NiSe$_2$ (Pa$\bar{3}$, No. 205)
functional: PBEsol
remark: without LO-TO splitting
highest phonon wavenumber at q = 0 (without LO–TO splitting): 222 1/cm

HfNbN (P3m1, No. 156)
functional: r2SCAN
formation energy per atom: -1.20 eV per atom

TlBiSe$_2$ (I4/mcm, No. 140)
functional: PBEsol
frequency of the lowest Γ-point optical mode (negative values denote imaginary frequencies): 18.72 1/cm

Ta$_3$Ru$_2$Ga (P4/mmm, No. 123)
functional: PBEsol
basal-plane resistivity scaling figure of merit (ρ$_{0λ}$): 9.586 10⁻¹⁶ Ω m²
c-axis resistivity–mean free path product: 24.95 10⁻¹⁶ Ω m²
Poisson's ratio (Voigt–Reuss–Hill average): 0.340
polycrystalline longitudinal elastic wave velocity v$_l$: 4.644 km s⁻¹
isotropic aggregate V$_S$: 2.289 km s⁻¹
elastic-constant Debye temperature T$_D$: 304.6 K

rock-salt NbC (Fm-3m), +2% biaxial strain in the (001) plane
functional: PBE
electronic density of states near the Fermi level (within about 0.2 eV): 0.387 states/eV per atom
average electron speed at the Fermi level: 7.783 10⁵ m/s
Drude plasma energy ħω_p averaged over directions: 7.257 eV
in-plane Drude plasma frequency: 7.214 eV
ħω_p,c: 7.342 eV
mean ρ$_0$ × λ over crystal directions: 7.349 10⁻¹⁶ Ω m²

rock-salt CsBr (Fm-3m)
functional: r²SCAN0
calculated electronic band gap: 6.61 eV
lab value: CsBr (CsCl type, Pm-3m): band gap 7.3 eV (mostly low-temperature values)

Y$_4$Bi$_3$As (Pm$\bar{3}$m, No. 221)
functional: PBEsol
crystallographic density D$_x$: 7.634 g/cc
avg. NN distance r$_{NN}$: 3.064 Å
unit-cell edge length a: 6.127 Å
average nearest-neighbor distance around As (CN = 6): 3.064 Å
average nearest-neighbor distance around Bi (CN = 6): 3.064 Å

WC-type ZrS (P$\bar{6}$m2, No. 187)
functional: LDA
frequency of the lowest Γ-point optical mode (negative values denote imaginary frequencies): 325.7 1/cm

TaIrRh$_2$ (P4/mmm, No. 123), on the lattice of TaIrCo2
functional: PBE
electronic density of states near the Fermi level (within about 0.2 eV): 0.406 states/eV per atom
average electron speed at the Fermi level: 6.244 10⁵ m/s

IrO$_2$ (P4$_2$/mnm, No. 136), -2.25% biaxial strain in the (100) plane, other dimensions held
functional: PBEsol
electron-phonon coupling constant λ: 0.161
electron MFP at 300 K: 17.01 nm

c-BAs, +3% uniaxial strain along [111]
functional: PBEsol
volume: 13.9 A^3/atom
lab value: unstrained BAs (F-43m): volume 13.63 Å³/atom (diffraction)

TaNb$_2$CN$_2$ (P3m1, No. 156)
functional: PET-MAD-S 1.6 (machine-learned potential)
volume: 11.1 A^3/atom